Computed values

[PBEsol] Co in P6/mmm, (0001) surface, 10.4 Å film: vacuum work function = 4.26 eV [expt.: Co (P63/mmc): work function = 5.2 eV (single crystal, (0001) face, angle-resolved photoemission)]
[r2SCAN] Sc3RhIn3Sn2 in P-62m, (10-10) surface, 19.0 Å film: vacuum work function = 3.90 eV
[HSE06] La4LuScO9 in Cm, no. 8, P-on-O substitution (site 1 of 9), 1 in 18: calculated largest energy gap near the Fermi level = 1.870 eV, calculated highest occupied to lowest unoccupied eigenvalue gap = 1.574 eV, total spin magnetic moment of the cell = 1 μB, largest atomic spin magnetic moment = 0.536 μB
[HISS] Sn2PtS5Se in Cm, no. 8, sheet, 2 layers: calculated band-gap energy = 2.45 eV
[PBEsol] Ir2NiGe4, (001) film, about 11 Å thick (on the ordered crystal's own axes), with Pt for the outermost Ir: density of states within about 0.2 eV of the Fermi energy = 0.419 states/eV per atom
[LDA] NaH2I in P21/m, sheet, 2 layers: energy of cleavage = 0.07 J/m²
[HSE06] Cd3ZnO4 in Cmmm: calculated largest energy gap near the Fermi level = 0.921 eV, calculated highest occupied to lowest unoccupied eigenvalue gap = 0.921 eV [expt.: Cd3ZnO4 (alloy, Fm-3m): optical gap = 2.8 eV]
[PBEsol] Bi2VSbO8 in I-4, no. 82: heat of formation = -1.66 eV/atom
[PET-OMAD-S (machine-learned potential)] KLi2SbSe4 in I-42m, no. 121, (100) face, 7.0 Å film: specific surface energy = 0.22 J/m²
[r2SCAN+rVV10] In2CrMnO6 in P1, no. 1, P-on-O substitution (site 4 of 6), 1 in 18: total spin magnetic moment of the cell = 20 μB, largest atomic spin magnetic moment = 3.505 μB
[HSE06] D022 TaPd3 in I4/mmm, no. 139, Sc-on-Ta substitution, 11.1% Sc: density of states within about 0.4 eV of the Fermi energy = 0.278 states/eV per atom
[vdW-DF2] lutetium pyrosilicate (Lu2Si2O7) in P2_1/c, no. 14, (010) face, 15.9 Å film: IP = 7.10 eV
[HSE06] Gd2ZrO5 in Cmcm, no. 63, (001) face, 16.3 Å film: IP = 4.85 eV
[HSE06] Y4PdCu2Zn, (11-20) film, about 7 Å thick ({110} on the underlying cubic axes), with Ag for the outermost Cu: calculated band-gap energy = 0.00 eV
[HSE06] alpha-PbO2-type titanium dioxide, Rh-on-Ti substitution, 1 in 8: cell length a = 4.517 angstrom, unit cell dimension b = 5.481 angstrom, lattice parameter c = 4.917 angstrom, avg. dopant–NN distance (6 neighbors) = 1.972 angstrom, change in average atomic volume = 0.341 %
[PBEsol] RbCrSe2 in R3m, no. 160: largest atomic spin magnetic moment = 2.816 μB